| formula | space group | observed | theory | remark | volume [Å³/atom] |
|---|---|---|---|---|---|
| ZnSiN₂ | R3m, #160 | - | PBEsol | - | 10.5 |
| FeSe | P4/nmm, #129 | volume = 19.65 Å³/atom (293 K, diffraction) | rev-vdW-DF2 | doubtful | 18.1 |
| fcc Fe | Fm3̄m, #225 | volume = 11.89 Å³/atom (diffraction) | PBE | not the ground state | 10.6 |
| HfSi₂ | Fddd, #70 | HfSi2 (Cmcm): volume = 16.23 Å³/atom (diffraction) | PET-MAD-S 1.6 (machine-learned potential) | - | 16.0 |